DFT results

Compound, Symmetry, System, Theory, Result, experiment
Ti6Sn2C, Fm-3m, -, r2SCAN meta-GGA, atomic volume 16.3 Å^3/atom, -
NaCd2, P6/mmm, (0001) surface, r²SCAN+rVV10, work function 2.70 eV, -
tetragonal NbMn2Ni9, P4/mmm, -, r²SCAN+DMFT at 600 K with a fixed double counting, "relative change in resistivity for a tenfold reduction in the assumed scattering rate 16 %; S²σ (paramagnetic, DMFT, T = 600 K) 2.8 μW/(cm K²); paramagnetic-state electron thermal conductivity at 600 K from dynamical mean-field theory 12.0 W m-1 K-1", -
tetragonal ZnBeSe2, P-4m2, -, HSE06 hybrid DFT, calculated minimum direct band gap 3.50 eV, -
Zn4TeSe3, I-42m, temperature: 300, r2SCAN meta-GGA, r2SCAN BTE lattice thermal conductivity along c at 300 K 12.52 W m-1 K-1, -
(131)-oriented orthorhombic TaNbB surface, Cmcm, -, r²SCAN+rVV10, work function 3.79 eV, -
hexagonal Lu5Ge3, P63/mcm, -, r2SCAN meta-GGA, bulk modulus K 84 GPa, -
monoclinic SbTeI (antimony telluroiodide), C2/m, -, r²SCAN+rVV10, E_f -0.26 eV per atom, "formation enthalpy -55.9 kJ/mol (at 298 K, by electromotive force measurements)"